First-principles data

1. VOBr3 (Aem2, #39): rev-vdW-DF2 (remark: doubtful) electron effective mass 3.03 electron masses
2. Li2MnTeO6 (R3), spins up-up-down: DFT (PBEsol) largest spin moment on one atom 2.634 μB, energy relative to the parallel start -0.076 meV per Mn atom
3. Ta3Au (Cmmm), at 8 GPa: DFT (PBEsol) density of states within about 0.2 eV of the Fermi level 0.722 states/eV per atom, mean Fermi velocity 4.265 10⁵ m/s, shear modulus (Hill average) 71.40 GPa, Young's modulus (Hill average) 195.1 GPa, Poisson's ratio (Hill average) 0.366, longitudinal speed of sound in a polycrystal 4.293 km/s
4. Se (Pm-3m, #221), external pressure of 1.5 GPa: r2SCAN-L volume 22.3 Å³ per atom; vs experiment: Se (P21/c) at ambient pressure: volume = 29.81 Å³/atom (299 K, diffraction)
5. SrMgSn2Se4 (Imma, #74), ordered, space group Imma, 46% unlike pairs: PET-OMAD-S (machine-learned potential) formation energy -0.98 eV per atom
6. Gd3Co2Zn (P4/mmm): DFT (r2SCAN) elastic constant C13 46.49 GPa, elastic constant C33 112.5 GPa, elastic constant C44 37.29 GPa, largest spin moment on one atom 6.964 μB, Poisson's ratio (Hill average) 0.262, longitudinal speed of sound in a polycrystal 3.656 km/s
7. CaMn2As2 (P4/nmm, #129): DFT (PBEsol) (remark: not the ground state) spin polarisation near the Fermi level -25.77 %, largest spin moment on one atom 3.195 μB
8. SeO2 (P21, #4): PBEsol+D3 (remark: doubtful: it relaxed to a cell whose proportions differ from the given one's by over 8%) volume 14.5 Å³ per atom; vs experiment: SeO2 (P42/mbc): volume = 14.65 Å³/atom (173 K, diffraction)